Computed values

* CaLaCuSe2Te (Cmcm), substitutional Zn impurity at the Cu site, site fraction 1/6: HSE06 hybrid DFT substitution energy 0.7 eV
* Ba3Zn2P4 (C2/m), substitutional Ag impurity at the Zn site, site fraction 1/8: DFT (PBEsol) theoretical HOMO-LUMO energy gap ΔEHL 0.000 eV
* Zr2TiC3 (I4/mmm), neutral Zr monovacancy, 30-atom supercell: r2SCAN meta-GGA D(E) averaged from about 0.4 eV below to about 0.4 eV above EF 0.263 states/eV per atom
* RbKPtTe2 (Imm2), (100) surface, slab thickness = 8.0 Å: vdW-DF2 workfunction 3.2 eV
* BeZn4Se3Te2 (Imm2): r2SCAN meta-GGA atomic volume 24 Å³/atom
* anatase-type ZrO2 (I41/amd): rigid-ion Morse (force field) atomic volume 14 Å³/atom [experiment: ZrO2 (P21/c): volume 11.72 Å³/atom (diffraction)]
* Cs3K2AuAs2 (R-3m), neutral Ar interstitial, 32-atom cell, from the pure elements: DFT-LDA (remark: doubtful: it includes the strain energy of another functional's geometry) ΔEf 0.9 eV
* Ga7AlN5P3 (P3m1), substitutional As impurity at the N site (site 5 of 5), site fraction 1/15: vdW-DF2 D(E) averaged from about 0.4 eV below to about 0.4 eV above EF 0.048 states/eV per atom
* Mn3Co2, (001)-cut slab, ~9 Å slab cut parallel to {11-21} of the hexagonal parent structure, with Fe occupying the outermost Co sites: BEEF-vdW (remark: doubtful) workfunction 4.5 eV
* Cu2NiSn (P4/nmm): PET-OMat-S (machine-learned potential) atomic volume 14 Å³/atom [experiment: Cu2NiSn (Fm-3m): volume 13.26 Å³/atom (diffraction)]
* Ta4Mo (I4/m): DFT (PBEsol) D(E) averaged from about 0.2 eV below to about 0.2 eV above EF 1.048 states/eV per atom, arithmetic mean of the Voigt and Reuss shear moduli 71.94 GPa, E_VRH 194.5 GPa, second-order elastic constant C11 317.1 GPa, second-order elastic constant C12 166.9 GPa, second-order elastic constant C13 171.6 GPa
* CdSnO3 (R3c): PBEsol+D3 hole eff. mass (directional harmonic avg.) 2.354 m₀
* Mg3Y3IrPt2 (P-62m): DFT (PBEsol) (remark: without LO-TO splitting) highest Γ-point phonon frequency 308 1/cm
* MgCu2P2O8 (P1), neutral interstitial P, 26-atom supercell, referenced to the pure elements: DFT (PBEsol) ΔEf 1.7 eV
* Ag12Zn3Ga (P4/mmm), neutral Ag-on-Zn antisite (site 1 of 2), 32-atom supercell, referenced to the pure elements: r2SCAN meta-GGA ΔEf 0.0 eV
* SrAg2Zn (R3m), neutral Zn monovacancy, 32-atom supercell, referenced to the pure elements: r²SCAN+D3(BJ) (remark: doubtful) ΔEf 0.8 eV
* ordered CdSe0.75Te0.25 (Pm), neutral H at an interstitial site, 32-atom supercell: r2SCAN meta-GGA max. displacement of host atoms 0.648 Å
* MgY2CoO6 (R-3), (11-20) surface, slab thickness = 10.8 Å: vdW-DF2 net magnetization 0.2 μB per atom
* Zr3TiO8 (P-43m), Nb substituting for Ti, 1 in 4: DFT (PBEsol) net spin magnetisation per cell 1 μB, maximum local spin moment 0.205 μB
* ordered Ga0.75Al0.25P0.25As0.75 (Pc), substitutional Sn impurity at the Al site, site fraction 1/4: r2SCAN meta-GGA unit-cell parameter a 6.941 Å, unit cell dimension b 6.927 Å, c lattice constant 6.926 Å, avg. dopant–NN distance (4 neighbors) 2.665 Å, ΔV/V (per-atom volumes) 1.589 %
* chalcopyrite AgGaSe2 (I-42d), substitutional I impurity at the Se site, site fraction 1/16: PET-OMAD-S (machine-learned potential) substitution energy 0.7 eV
* Be12Au (I4/mmm), substitutional Cu impurity at the Au site, site fraction 1/4: AM05 D(E) averaged from about 0.4 eV below to about 0.4 eV above EF 0.247 states/eV per atom
* LaIr2CoAl4 (R-3m), neutral Al monovacancy (4-fold site), 32-atom supercell, referenced to the pure elements: r2SCAN meta-GGA ΔEf 2.7 eV
* RbBS3 (P21/c): HSE06 hybrid DFT unit-cell parameter a 7.221 Å, unit cell dimension b 12.02 Å, c lattice constant 5.844 Å [experiment: a = 7.082, b = 11.863, c = 5.794 Å (X-ray diffraction, on the paper's own axes)]
* ScPt2In (P4/mmm), (110) surface, slab thickness = 12.1 Å: r2SCAN meta-GGA workfunction 4.3 eV
* RbKNaSb (P-3m1): PBEsol+D3(BJ) theoretical maximum gap around the Fermi energy 0.322 eV, theoretical HOMO-LUMO energy gap ΔEHL 0.322 eV
* SrPt2SnAs (P21/m), (010) surface, slab thickness = 8.9 Å: r2SCAN meta-GGA mean nearest-neighbour (NN) spacing 2.660 Å, extent of the slab's atomic coordinates along the surface normal 7.255 Å, minimum distance between any two atoms 2.460 Å
* YTaO4 (I41md), (110) surface, slab thickness = 7.3 Å: sX-LDA theoretical Eg^dir 4.889 eV [experiment: bulk YTaO4 (C2/c): optical gap 5.0 eV (single crystal, absorption edge from Tauc plots of polarized transmittance)]
* MnCo (Pmma), (100) surface, slab thickness = 7.8 Å: PBEsol+DMFT theoretical energy band gap 0.0 eV
* Au2Ag8Zn, (001) film, about 12 Å thick (on the ordered crystal's own axes), with Mg for the outermost Ag: r2SCAN meta-GGA D(E) averaged from about 0.2 eV below to about 0.2 eV above EF 0.302 states/eV per atom
* ordered TiNiGe0.75Si0.25 (Pm): optB88-vdW D(E) averaged from about 0.4 eV below to about 0.4 eV above EF 0.556 states/eV per atom
* ZnO (F-43m), substitutional Ni impurity at the Zn site, site fraction 1/27: r2SCAN meta-GGA (remark: doubtful: the run may have ended in a false, metastable or unconverged electronic or spin state) avg. dopant–NN distance (4 neighbors) 1.946 Å